Computed values

compound & symmetry & experiment & functional & atomic volume [Å3/atom] \\
\hline
Er2Sn2SiTe & Cmcm & - & r2SCAN & 25.0 \\
ZrIn2 & I4_1/amd & - & r2SCAN & 22.1 \\
FeB-type YPt & Pnma & - & r2SCAN & 22.1 \\
Li2GdAlNb20O32 & P1 & - & r2SCAN & 13.2 \\
Cs3Cu2Cl5 & Pnma & volume 31.67 Å³/atom (diffraction) & r2SCAN+rVV10 & 30.6 \\
BaLa2BC2O & Cmcm & - & r2SCAN & 18.4 \\
Sr3Ir8Ge7Si & P4mm & - & r2SCAN & 19.4 \\
Sc3Ta3Ru8Sn2 & Pm-3m & - & r2SCAN+rVV10 & 15.8 \\
Ca3GeSe2S2 & P3_1 & - & r2SCAN+rVV10 & 24.2 \\
CrV2W3O17 & P1 & - & r2SCAN+rVV10 & 12.8 \\
orthorhombic Ni3Sn2 & - & - & r2SCAN & 14.8 \\
Ta5S2 & I4/mmm & - & r2SCAN & 17.4 \\
Ga2BiSb & I-42d & - & r2SCAN+rVV10 & 29.9 \\
Bi4Se3S3 & Pmc21 & - & r2SCAN+D4 & 26.8 \\
CsRbPdTeO5 & P2_1/m & - & r2SCAN & 16.9 \\
epsilon-NiIn & P6/mmm & - & r2SCAN & 17.0 \\
L12 CoPd3 & - & - & r2SCAN & 14.2 \\
YNi4Zn & F-43m & - & r2SCAN & 13.4 \\
MgBeSi2P4 & Pc & - & HSE06 & 18.7 \\
Zn3Mo2O9 & P2_1/m & volume 14.68 Å³/atom (diffraction) & HSE06 & 15.0 \\
Rb2PtSe2 & Immm & - & r2SCAN+rVV10 & 28.7 \\
RhTa7Nb7ReO40 & Cm & - & r2SCANh & 17.6 \\
BaSrTcO5 & Pnma & - & r2SCAN & 14.1 \\
CsCo4O8 & P6_3/mmc & - & r2SCAN & 14.8 \\